Simulation summary

revTPSS predicts that B2 NiGa (Pm-3m) has a N(E) within ~0.4 eV of EF of 0.440 states/eV per atom.
r²SCAN gives a (100)-oriented Mo2CSi surface (Pmn21, no. 31) (8.9 Å slab) a surface energy γ of 2.7 J/m^2.
Measurements on MgZnO2 (alloy, P63mc) find a band gap of 4.5 eV (film). HSE06@PBE predicts that MgZnO2 (Cm, no. 8) has a computed Eg (direct) of 3.579 eV.
GGA-PBEsol predicts that Mg3SSe2 (I-4m2, no. 119) has an atomic volume of 25 A^3/atom.
RPBE predicts that Si-site Ga (site 4 of 4) in GeSnSi4N8 (P1, no. 1) (1-in-8 replacement) (remark: doubtful) has a total magnetization of the cell of 0.459 Bohr magnetons and a maximum atom-resolved spin moment of 0.047 Bohr magnetons.
SevenNet-l3i5 (machine-learned potential) gives Mn3FeCo4P4 (Pm, no. 6) a compression modulus of 142 GPa.
GGA-PBEsol gives W-site Re (site 2 of 2) in WMoSi4 (P2, no. 3) (1-in-6 replacement) a cell parameter a of 4.578 Å, a b lattice parameter of 6.590 Å, a cell length c of 7.916 Å, a mean distance between the dopant and its 10 nearest neighbours of 2.613 Å and a relative change in volume per atom of -0.112 %.
PET-MAD-S 1.6 (machine-learned potential) gives Te-site I in WTiSe2Te2 (P-6m2, no. 187) (1-in-8 replacement) (remark: doubtful: it includes the strain energy of another functional's geometry) a substitution energy E_sub of 0.6 eV.
HSE06@PBE predicts that a (010)-oriented CaMgC4 surface (Cm, no. 8) (5.5 Å slab) has a computed Eg (direct) of 3.678 eV.
r2SCAN+rVV10 gives the (11-20) surface of GaAlN2 (P3m1) (9.5 Å film) (remark: doubtful: it includes the strain energy of another functional's geometry) a surface energy γ of 2.4 J/m^2.
LDA gives the (100) surface of IrSbS (Pmn21) (3.8 Å film) a computed electronic band gap of 0.3 eV.
GGA-PBE predicts that Si-site Bi in CoNi3Si8 (Pm-3m, no. 221) (1-in-16 replacement) has a substitution energy E_sub of 3.1 eV.
optB88-vdW gives PtPdTe2Se2 (Pm, no. 6) a N(E) within ~0.2 eV of EF of 0.427 states/eV per atom.
GGA-PBE predicts that a (11-20)-oriented ilmenite MgSnO3 surface (5.3 Å slab) has an EA of 4.8 eV.
GGA-PBE predicts that a neutral Cl-on-Br antisite defect in Au2ClBr (I41md, no. 109) (-2.4% biaxial (001) strain, 32-atom supercell, elemental reference states) has a defect formation energy of -0.1 eV.
LDA gives RhCo2 (Immm, no. 71) a net magnetization of 1.1 Bohr magnetons per atom.
In experiments on HAlO2 (boehmite, Cmcm), the mean surface energy is 0.5 J/m² (surface enthalpy). MACE-MPA-0+D3(BJ) (machine-learned potential) gives the (010) face of diaspore (HAlO2) (5.7 Å slab) a surface energy γ of 1.7 J/m^2.
GGA-PBEsol predicts that a (100)-oriented Sr2Ca2SiGe surface (Pmn21, no. 31) (9.8 Å slab) has a surface energy γ of 0.8 J/m^2.
r²SCAN predicts that a (101)-oriented LaRu2P2 surface (I4/mmm, no. 139) (3.8 Å slab) (remark: doubtful: it includes the strain energy of another functional's geometry) has a surface energy γ of 1.7 J/m^2.
PBE0 gives C-site B (site 1 of 6) in SnSi5C6 (P3m1, no. 156) (1-in-18 replacement) (remark: doubtful: the step to a band edge, which was taken from another method's bands, may not hold here) a computed largest energy gap near the Fermi level of 1.486 eV and a computed energy gap between occupied and unoccupied states of 0.000 eV.
LDA gives neutral interstitial Sn in TiSnS3Se (P3m1, no. 156) (supercell of 24 atoms) a computed energy gap between occupied and unoccupied states of 0.000 eV.
SCAN gives As-site Si in Rb3As (P63/mmc, no. 194) (1-in-6 replacement) (remark: doubtful: it includes the strain energy of another functional's geometry) a substitution energy E_sub of 2.8 eV.
GGA-PBE gives a neutral Ti-on-vanadium antisite defect in TiVO4 (Cmmm, no. 65) (biaxial ε∥ = +1% on (001) ≡ {001}_tet, 24 atoms/cell) an average outward movement of the atoms coordinating the defect site of 0.028 Å and a max. displacement of host atoms of 0.048 Å.
GGA-PBEsol predicts that La5Pb3Cl (P63/mcm) has a cell parameter a of 9.611 Å and a cell length c of 6.839 Å.